Computed values

LiTiO3 (P4mm) by DFT (PBE) → volume 11.9 Å³ per atom
ZnSnO2 (P4mm, no. 99) by rev-vdW-DF2 → volume 17.3 Å³ per atom
SrBaH4 (P4/mmm) by MACE-MPA-0 (machine-learned potential) → volume 18.8 Å³ per atom
ordered Zr1.5Ti1.5CN2 (Cm, no. 8), uniaxial strain ∥ [010]: +1% by r2SCAN meta-GGA → volume 11.2 Å³ per atom
w-boron nitride (P63mc, no. 186), ε_biax = -0.8% in the (11-20) plane by GFN1-xTB (tight binding) → volume 5.8 Å³ per atom; vs experimental value: unstrained BN (F-43m): volume = 5.91 Å³/atom (diffraction)
ReV2NbZr2 (C2/m, no. 12), ε_biax = -3% in the (010) plane by PET-MAD-S 1.6 (machine-learned potential) → volume 17.2 Å³ per atom
ZnAuMn2 (P4/mmm, no. 123), uniaxial strain ∥ [001]: -1.5% by DFT (PBE) → volume 15.1 Å³ per atom
octalithium plumbate (R-3, no. 148) by PET-OMAD-S (machine-learned potential) → volume 9.2 Å³ per atom; vs experimental value: volume = 9.24 Å³/atom (diffraction)